DFT results

According to DD-r2SCANH, a neutral oxygen vacancy (VO) (site 4 of 4) in sodium molybdenum oxide NaMoO2 (P-1) (32-atom supercell) has a calculated largest spacing between adjacent energy levels near the Fermi level of 1.061 eV and a calculated electronic gap between occupied and empty levels of 1.061 eV. At the r2SCANh level, β-B3Si shows a calculated largest spacing between adjacent energy levels near the Fermi level of 2.050 eV and a calculated electronic gap between occupied and empty levels of 2.050 eV. In the lab, it shows a band gap of 2.0 eV (diffuse reflectance). At the DSH level, As substituting for Bi in BiGaO3 (Pcca) (1 in 8) shows a calculated largest spacing between adjacent energy levels near the Fermi level of 3.850 eV and a calculated electronic gap between occupied and empty levels of 3.850 eV. According to PBEsol, a neutral S vacancy (next to 4 Sc) in YSc4CuS8 (R3m) (28-atom cell) has a calculated largest spacing between adjacent energy levels near the Fermi level of 0.818 eV and a calculated electronic gap between occupied and empty levels of 0.000 eV. At the r²SCAN level, the barium copper tungsten oxide Ba2CuWO6 (I4/mmm) shows a calculated largest spacing between adjacent energy levels near the Fermi level of 0.925 eV and a calculated electronic gap between occupied and empty levels of 0.653 eV. According to HSE06, a neutral tin-on-zinc antisite defect (SnZn) in cadmium zinc tin oxide CdZn3Sn2O8 (R-3m) (28-atom supercell) has a calculated largest spacing between adjacent energy levels near the Fermi level of 1.138 eV and a calculated electronic gap between occupied and empty levels of 0.000 eV. At the HSE06 level, the rubidium bismuth fluoride Rb3BiF6 (R3) shows a calculated largest spacing between adjacent energy levels near the Fermi level of 6.256 eV and a calculated electronic gap between occupied and empty levels of 6.256 eV. According to DD-r2SCANH, zinc incorporated on the indium sublattice (ZnIn) in rubidium sodium indium iodide Rb2NaInI4 (P2/m) (1 out of 4) (remark: doubtful) has a calculated largest spacing between adjacent energy levels near the Fermi level of 2.417 eV. According to HSE06, O5Pb2Te (P-1) has a calculated largest spacing between adjacent energy levels near the Fermi level of 2.934 eV and a calculated electronic gap between occupied and empty levels of 2.934 eV. At the HSE06 level, a neutral silicon vacancy (VSi) in Cs2H6Si (Fm-3m) (36-atom supercell) shows a calculated largest spacing between adjacent energy levels near the Fermi level of 2.742 eV and a calculated electronic gap between occupied and empty levels of 2.742 eV. According to HSE06, Co substituting for Cr in Zn2CrAl3O8 (R-3m) (1 in 4) (remark: doubtful: the run may have ended in a false, metastable or unconverged electronic or spin state) has a calculated largest spacing between adjacent energy levels near the Fermi level of 2.576 eV, a calculated electronic gap between occupied and empty levels of 2.576 eV, a total spin magnetic moment of the cell of 13 μB and a highest spin moment of any atom of 3.189 μB. According to r2SCAN0, phosphorus incorporated on the sulfur sublattice (PS) in Ac2H4S (R-3m) (1 out of 7) has a calculated largest spacing between adjacent energy levels near the Fermi level of 2.340 eV, a calculated electronic gap between occupied and empty levels of 2.123 eV, a total spin magnetic moment of the cell of 1 μB and a highest spin moment of any atom of 0.630 μB. According to HSEsol, Al6GaNP6 (Cm) has a calculated largest spacing between adjacent energy levels near the Fermi level of 1.540 eV and a calculated electronic gap between occupied and empty levels of 1.540 eV. At the HISS level, the cadmium mercury sulfide Cd2HgS3 (P1) shows a calculated largest spacing between adjacent energy levels near the Fermi level of 1.940 eV and a calculated electronic gap between occupied and empty levels of 1.940 eV. At the r²SCAN level, In substituting for Cd (site 2 of 4) in Cd4GeSe6 (Cc) (1 in 16) shows a calculated largest spacing between adjacent energy levels near the Fermi level of 0.983 eV and a calculated electronic gap between occupied and empty levels of 0.000 eV. Experiment gives undoped Cd4GeSe6 (Cc) a band gap of 1.77 eV (single crystal, direct, photocurrent quantum yield spectra). According to HSE06, the indium gallium tin phosphide In12Ga2SnP13 (R3) has a calculated largest spacing between adjacent energy levels near the Fermi level of 1.053 eV and a calculated electronic gap between occupied and empty levels of 0.000 eV.